Simulation summary

## Al3As4Ga2Sb (Imm2, no. 44)
DFT (PBEsol) results
enthalpy of formation: -0.3 eV per atom

## MoPd2(10-11) (R-3m, no. 166), 11.9 Å film
DFT (PBEsol) results
density of states N(E) averaged over approximately EF ± 0.2 eV: 1.142 states/eV per atom

## Ba2LaO6Ru (P-1, no. 2)
GAM results
remark: not the ground state; doubtful: differences from other cells or methods may come from unequal k-meshes, smearings or other settings
largest atomic spin magnetic moment: 2.093 μB
observed: ordered moment 1.96 μB (powder, for Ru, neutron diffraction)

## Ba3Cu6Ge2Si (C2/m, no. 12)
r2SCAN+SOC results
remark: doubtful: it includes the strain energy of another functional's geometry
ΔH_mix relative to BaCu2Si (R-3m) and BaCu2Ge (R-3m): 0.255 meV/atom